Computed values

| compound | space group | method | result | lab value |
|---|---|---|---|---|
| Cd₂Zn₃S₃Se₂ | R3m, #160 | MACE-MPA-0 (machine-learned potential) | C44 16.69 GPa | - |
| HgTe | P3₂21, #154 | PET-MAD-S 1.6+D3(BJ) (machine-learned potential) | C44 18.89 GPa; Poisson's ratio (Voigt–Reuss–Hill average) 0.235; isotropic aggregate VP 2.086 km/s; isotropic aggregate VS 1.227 km/s; elastic Debye temperature θD 128.1 K | HgTe (F-43m): Poisson's ratio 0.344 (isotropic average of measured elastic constants), longitudinal speed of sound 2.76 km/s (298 K), Debye temperature 141 K (from elastic constants, from ultrasonic elastic constants) |